Calculated properties

## BeTe (space group F-43m), -0.5% uniaxial strain along [001]
r2SCAN meta-GGA results
remark: without LO-TO splitting
highest optical phonon frequency at Γ: 458 1/cm
experiment: BeTe (F-43m): highest zone-centre phonon = 461 cm⁻¹ (film, Raman scattering)

## ordered Sn₀.₅Ge₀.₄Si₀.₁ (space group Imm2, no. 44), under an applied pressure of 4 GPa
PET-OMat-S (machine-learned potential) results
remark: without LO-TO splitting
highest optical phonon frequency at Γ: 347 1/cm

## In₆Ni (space group P4/mmm, no. 123)
DFT (PBEsol) results
remark: without LO-TO splitting
highest optical phonon frequency at Γ: 173 1/cm

## CdBaH₂O₂F₂ (space group Pm, no. 6)
r2SCAN meta-GGA results
remark: without LO-TO splitting
highest optical phonon frequency at Γ: 3575 1/cm

## CdZn3S2Se2 (space group P3m1)
PET-OMAD-S (machine-learned potential) results
remark: without LO-TO splitting
highest optical phonon frequency at Γ: 329 1/cm

## Zr₃S₃SeTe₂ (space group Cm, no. 8)
rVV10 results
remark: without LO-TO splitting
highest optical phonon frequency at Γ: 317 1/cm

## FeInB₂O₆ (space group R-3, no. 148), ε_[11-20] = -1%, uniaxial
DFT (PBEsol) results
remark: not the ground state; without LO-TO splitting
highest optical phonon frequency at Γ: 1218 1/cm

## Ca3N2 (space group P-3m1), -1.2% biaxial strain in the (10-10) plane
HSE06 hybrid DFT results
remark: without LO-TO splitting
highest optical phonon frequency at Γ: 427 1/cm

## distrontium copper trioxide (Sr₂CuO₃) (space group Immm, no. 71), under biaxial strain of +2.4% in the (001) plane
DFT (PBEsol) results
remark: without LO-TO splitting
highest optical phonon frequency at Γ: 512 1/cm

## SnZnPb₃Te₅ (space group R3m, no. 160)
r2SCAN meta-GGA results
remark: without LO-TO splitting
highest optical phonon frequency at Γ: 133 1/cm

## NiIr₂W (space group I4/mmm, no. 139)
HISS results
remark: without LO-TO splitting
highest optical phonon frequency at Γ: 263 1/cm

## AlZnMgY (space group F-43m, no. 216), under an applied pressure of 1.5 GPa
LDA+U results
remark: without LO-TO splitting
highest optical phonon frequency at Γ: 279 1/cm